DFT results

AgBaMg₂Pt (Fmm2) was studied in rev-vdW-DF2, where its density of states within about 0.4 eV of the Fermi level equals 0.430 states/eV per atom.

Within rigid-ion Morse (force field), Ca₂O₈SnTi₂ (C2/m) (remark: without LO-TO splitting) is found to have a highest zone-center phonon frequency of 790 cm-1.

Within SevenNet-0 (machine-learned potential), Mg₂PbSe₂Te (Cmc2₁) is found to have a shear modulus (Hill average) of 10.19 GPa, a Young's modulus (Hill average) of 27.90 GPa, a Poisson's ratio (Hill average) of 0.369, a longitudinal speed of sound in a polycrystal of 3.274 km/s, a transverse speed of sound in a polycrystal of 1.491 km/s and an elastic Debye temperature of 156.5 K.

In the lab, bulk Bi2Se2Te (alloy, R-3m) shows a band gap of 0.25 eV (ARPES at 10-80 K). Within DFT-r2SCAN, the (100) surface of Bi2Se2Te (Immm) (10.6 Å film) is found to have a calculated smallest direct gap of 0.601 eV.

The (010) surface of Fe5As (Cmmm) (17.8 Å film) was studied in HSE12s (remark: doubtful: it includes the strain energy of another functional's geometry), where its surface energy equals 2.21 J/m2.

Within DFT-PBEsol, a (10-10)-oriented film of AlGa₂Zr₆ (thickness t ≈ 13 Å (ordered-cell indices), Zn substitution at the outermost Ga sites) is found to have a work function of 3.70 eV.

Y substituting for Mo (site 2 of 2) in β′-MoO3 (P21/c) (1 in 8) was studied in DFT-r2SCAN, where its largest spin moment on one atom equals 0.593 μB.

Within DFT-PBEsol, Li substituting for Ga (5-fold site) in Al₄Ga₃MgSr₂ (C222) (1-in-9 replacement) is found to have a density of states within about 0.4 eV of the Fermi level of 0.299 states/eV per atom.

Within DFT-PBEsol, PRhTi (P-62m) is found to have a lowest optical phonon at the zone centre (negative if imaginary) of 104.2 cm⁻¹.

Within DFT-HSE06, neutral As on the Mg site (site 1 of 3) in As₃CdCsMg₃ (Pmm2) (supercell size: 32 atoms) is found to have a calculated gap between filled and empty levels of 0.385 eV, a net spin moment of the cell of 1 μB and a largest spin moment on one atom of 0.287 μB.

RhCo (P2/m) was studied in DFT-PBEsol, where its formation energy equals 0.08 eV/atom.

Within r2SCAN+D3(BJ), NbS₁₀Sn₃Ti (P3m1) is found to have a lattice constant a of 3.559 Å and a lattice constant c of 29.44 Å.

Within DFT-r2SCAN, a NiRh₃Ru₄(11-20) slab (P-6m2) (thickness t = 5.4 Å) is found to have a density of states within about 0.2 eV of the Fermi level of 1.264 states/eV per atom, a spin polarisation near the Fermi level of -12.99 % and a largest spin moment on one atom of 1.004 μB.

Within DFT-r2SCAN, a BiGaO₄(100) slab (Cmmm) (thickness t = 9.9 Å) is found to have a calculated band gap of 0.00 eV.

a CdK₂S₄Sn(001) slab (I-42m) (thickness t = 16.8 Å) was studied in SevenNet-l3i5 (machine-learned potential), where its surface energy equals 0.55 J/m2.

Al₄NiPt₂Ru (I4/mmm) was studied in DFT-r2SCAN, where its density of states within about 0.4 eV of the Fermi level equals 0.322 states/eV per atom.